Simulation summary

We ran SevenNet-l3i5 (machine-learned potential) on Ba<sub>2</sub>ScSbO<sub>6</sub> (Fm-3m) and found that its average volume per atom is 14.4 Å^3/atom.

When B<sub>3</sub>PAsSb (P3m1) (pressurized to 4 GPa) is calculated with N12, the average volume per atom is 13.7 Å^3/atom.

When KTlPdClBr3 (Pm) is calculated with PBEsol (remark: doubtful), the average high-frequency dielectric constant is 3.763 and the zero-frequency electronic refractive index (directional average) is 1.940.

When H3S2 (P1) (at 1.5 GPa) is calculated with HSE06+D3, the a-axis lattice constant is 3.931 Å, the cell parameter along the b axis is 5.608 Å, the lattice constant c is 6.713 Å, the density is 1.598 g cm⁻³, the avg. NN distance r<sub>NN</sub> is 1.344 Å and the min. S–1NN distance is 1.337 Å.

We ran optPBE-vdW on CaSnTeO<sub>6</sub> (P312) and found that its hole eff. mass (directional harmonic avg.) is 3.558 mₑ, its Hill-averaged shear modulus G<sub>H</sub> is 50.16 GPa, its Hill-averaged Young's modulus is 128.4 GPa, its C<sub>11</sub> is 223.6 GPa and its C<sub>12</sub> is 103.2 GPa.

When BaMg<sub>3</sub>Te<sub>4</sub> (P6<sub>3</sub>/mmc) is calculated with SevenNet-0 (machine-learned potential), the C<sub>44</sub> is 20.12 GPa, the Poisson's ratio (Hill) is 0.300, the polycrystalline P-wave velocity is 3.702 km/s, the shear sound speed (polycrystalline) is 1.978 km/s and the θ<sub>D</sub> from the mean sound velocity is 210.7 K.

We ran PBEsol on Ba<sub>2</sub>LaTaO<sub>6</sub> (C2/m) (-3% (001) biaxial strain, out-of-plane dimension fixed) (remark: without LO-TO splitting) and found that its highest Γ-point phonon frequency is 818 cm-1.

When MnFeAl<sub>2</sub> (P4/mmm) (biaxially strained by -1% in the (100) plane) is calculated with PBEsol, the lattice constant c is 5.850 Å, the density is 5.757 g cm⁻³, the avg. NN distance r<sub>NN</sub> is 2.461 Å, the min. Al–1NN distance is 2.431 Å, the distance from Al to its farthest first-shell neighbor is 2.877 Å and the ε<sub>⊥</sub> (normal to the (100) plane) is 0.865 %.

When In<sub>2</sub>AlAsSb<sub>2</sub> (P3m1) (biaxially strained by +1% in the (0001) plane) is calculated with PET-OMat-S (machine-learned potential), the average volume per atom is 32.5 Å^3/atom.

We ran HSE06 on Al<sub>2</sub>Ga<sub>2</sub>P<sub>3</sub>As (P3m1) and found that its lowest zone-centre optic mode frequency (negative when imaginary) is 65.46 cm-1.

We ran HSE12s on Hf<sub>4</sub>N (Cmmm) and found that its DOS within ~0.2 eV of E<sub>F</sub> is 0.289 states/eV per atom.

When β-FeB is calculated with PBEsol, the net magnetic moment μ is 0.55 μB per atom. In the lab, it shows a saturation moment per atom of 0.56 μB (FeB type, bulk magnetic measurements).

When Si<sub>3</sub>C (P-3m1) (under uniaxial strain of +3% in the [11-20] direction) is calculated with PBEsol, the average volume per atom is 14.7 Å^3/atom.

We ran PBEsol on Y<sub>3</sub>Ru<sub>2</sub>Au (P4/mmm) (uniaxial [100] strain of +3%, laterally clamped) (remark: without LO-TO splitting) and found that its highest Γ-point phonon frequency is 208 cm-1.

When CsBaP (P4/nmm) is calculated with PBEsol (remark: without LO-TO splitting), the highest Γ-point phonon frequency is 193 cm-1.

We ran PBEsol on Yb<sub>2</sub>AgRu<sub>3</sub>Si<sub>4</sub> (C222) and found that its bulk modulus B<sub>0</sub> is 139 GPa.

We ran HSE12s on InBSb<sub>2</sub> (P-4m2) (uniaxial [100] strain of +2%, laterally clamped) and found that its calculated band gap is 0.00 eV.

When Zn<sub>2</sub>ZrTiO<sub>6</sub> (R3) is calculated with PBEsol, the bulk modulus B<sub>0</sub> is 193 GPa.

When YInBr<sub>6</sub> (C2) is calculated with rVV10, the Hill-averaged shear modulus G<sub>H</sub> is 7.15 GPa, the Hill-averaged Young's modulus is 18.44 GPa, the highest Γ-point phonon frequency of the simulation cell is 203.5 cm-1, the mixing enthalpy with respect to C2/m InBr<sub>3</sub> and C2/m YBr<sub>3</sub> is 11.46 meV atom⁻¹ and the Poisson's ratio (Hill) is 0.289.

We ran PBEsol on HfCuSn (P6<sub>3</sub>mc) (under uniaxial strain of -2% in the [1-100] direction) and found that its average volume per atom is 17.8 Å^3/atom.

When AgIn<sub>2</sub>AlF<sub>6</sub> (Fm-3m) is calculated with LDA, the C<sub>11</sub> is 115.6 GPa, the C<sub>12</sub> is 56.55 GPa, the C<sub>44</sub> is -12.04 GPa and the highest Γ-point phonon frequency of the simulation cell is 602.5 cm-1.

We ran r2SCAN+SOC on kesterite Cu<sub>2</sub>ZnSnSe<sub>4</sub> and found that its average volume per atom is 23.1 Å^3/atom. When Cu2ZnSnSe4 (I-42m) is measured, the volume is 22.93 Å³/atom (diffraction).

We ran MEAM (force field) on fcc Ir (under uniaxial strain of -0.8% in the [110] direction) and found that its total energy per atom referenced to zero strain is 1.704 meV atom⁻¹ and its axial stress under uniaxial loading (tensile positive) is -4.882 GPa.

When YAgSe2 (C2/m) (+1% biaxial strain in the (010) plane, other dimensions held) is calculated with HSE06, the calculated band gap is 2.66 eV.

When AgCuSc<sub>2</sub>Se<sub>4</sub> (I-42m) is calculated with HISS+SOC, the average electron effective mass is 1.25 mₑ.

When ZnH<sub>2</sub>CdO<sub>2</sub>Cl<sub>2</sub> (P3m1) is calculated with BEEF-vdW (remark: without LO-TO splitting), the highest Γ-point phonon frequency is 3740 cm-1.

When Nb2W3C2N3 (P-6m2) is calculated with SCAN, the ΔE<sub>f</sub> is -0.50 eV/atom.

We ran revM06 on ThSeF<sub>2</sub> (Pmmn) (lattice fixed to that of ThSF<sub>2</sub>) and found that its calculated direct band gap is 5.248 eV.

When Pd<sub>3</sub>Cu<sub>5</sub> (Cmmm) (under uniaxial strain of +2.4% in the [001] direction) is calculated with HSEsol (remark: doubtful: it relaxed to a cell whose proportions differ from the given one's by over 8%), the calculated band gap is 0.00 eV.

When CaGeTe<sub>2</sub> (R-3m) is calculated with mTASK, the hole eff. mass (directional harmonic avg.) is 0.569 mₑ.

When LaPt<sub>2</sub>Cu<sub>2</sub> (P4/mmm) is calculated with r2SCAN, the density is 11.73 g cm⁻³, the avg. NN distance r<sub>NN</sub> is 2.652 Å, the a-axis lattice constant is 4.061 Å, the lattice constant c is 5.634 Å and the average nearest-neighbor distance at the 4-coordinate Cu site is 2.525 Å.

When Cu2AgZn (P4/mmm) is calculated with WC, the calculated band gap is 0.00 eV.